First-principles data

LaAuZnGa2 [I-4m2] by PET-OMat-S (machine-learned potential) → cell volume per atom 20.7 Å³ per atom
Mo6IrPt [P4/mmm] by DFT (r2SCAN) → cell volume per atom 15.3 Å³ per atom
TlCu3O2 [No. 3], at 5 GPa by PET-MAD-S 1.6 (machine-learned potential) (remark: doubtful: it relaxed to a cell whose proportions differ from the given one's by over 8%) → cell volume per atom 14.5 Å³ per atom
HfPtAgCu [No. 119] by DFT (r2SCAN) → cell volume per atom 16.0 Å³ per atom
TaWTi2C4 [No. 160] by PET-OMAD-S (machine-learned potential) → cell volume per atom 10.2 Å³ per atom
Pd2Sn3 [No. 164] by DFT-PBEsol → cell volume per atom 21.0 Å³ per atom
LaAgSeTe [No. 166] by DFT-PBEsol → cell volume per atom 28.2 Å³ per atom
La4Al2O [No. 139] by hybrid DFT (HSE06) → cell volume per atom 28.8 Å³ per atom
BeCd2STe2 [No. 186] by DFT-PBEsol → cell volume per atom 26.8 Å³ per atom
α-Ga2O3 [No. 167] by optB88-vdW → cell volume per atom 10.2 Å³ per atom [experiment: Ga2O3 (C2/m): volume = 10.44 Å³/atom (273 K, diffraction)]
SrZn5 [No. 216] by hybrid DFT (HSE06) → cell volume per atom 19.8 Å³ per atom [experiment: SrZn5 (Pnma): volume = 19.59 Å³/atom (diffraction)]
Ag6SbAsO8 [P23] by TPSS → cell volume per atom 15.1 Å³ per atom
PbSnTe2 [No. 160] by DFT-PBEsol → cell volume per atom 33.0 Å³ per atom
NaBr3 [No. 2] by DFT-PBEsol (remark: doubtful: it relaxed to a cell whose proportions differ from the given one's by over 8%) → cell volume per atom 33.0 Å³ per atom
In4PNSb2 [No. 38] by PET-OMat-S (machine-learned potential) → cell volume per atom 28.0 Å³ per atom
Y3Au3Ag3Al2Ga [No. 44] by hybrid DFT (HSE06) → cell volume per atom 19.7 Å³ per atom
KTlS [P21/m] by mBEEF → cell volume per atom 32.9 Å³ per atom
Ti2AgPdGa2 [No. 187], at 12 GPa by N12 → cell volume per atom 14.3 Å³ per atom
Rh2GeSb [No. 26] by optB86b-vdW → cell volume per atom 17.1 Å³ per atom
CsPbCO3F [P-6m2] by PET-OMat-S (machine-learned potential) → cell volume per atom 18.8 Å³ per atom [experiment: volume = 18.35 Å³/atom (293 K, diffraction)]
SrAuSb [P-6m2], +1.6% uniaxial strain along [11-20] by DFT (r2SCAN) → cell volume per atom 28.5 Å³ per atom [experiment: unstrained SrAuSb (P63/mmc): volume = 27.40 Å³/atom (diffraction)]
Ba3Sr3As2PBr3 [Cm] by SevenNet-0 (machine-learned potential) → cell volume per atom 35.4 Å³ per atom
Pd2AuIn [No. 123] by DFT (LDA) → cell volume per atom 15.9 Å³ per atom
In2MnZnF6 [Fm-3m], -1% biaxial strain in the (110) plane by hybrid DFT (HSE06) → cell volume per atom 14.8 Å³ per atom
Ti3Si [No. 221] by DFT (LDA) → cell volume per atom 14.7 Å³ per atom
TiGe [No. 63] by MS-B86bl → cell volume per atom 16.1 Å³ per atom
Ba3SrBi2O [No. 71] by MACE-MPA-0 (machine-learned potential) → cell volume per atom 36.6 Å³ per atom
CdSn2ZnTe4 [C2/m] by hybrid DFT (HSE06) → cell volume per atom 28.8 Å³ per atom
Ag5H3F2 [No. 12] by PET-MAD-S 1.6 (machine-learned potential) → cell volume per atom 11.8 Å³ per atom
Sc3CoAl3Ge2 [No. 189] by GAM → cell volume per atom 16.6 Å³ per atom
Sr4SnTe5 [No. 139], +1.5% [001] uniaxial strain by WC → cell volume per atom 35.8 Å³ per atom
Ca3Ag2Ga [No. 65] by DFT (r2SCAN) → cell volume per atom 24.7 Å³ per atom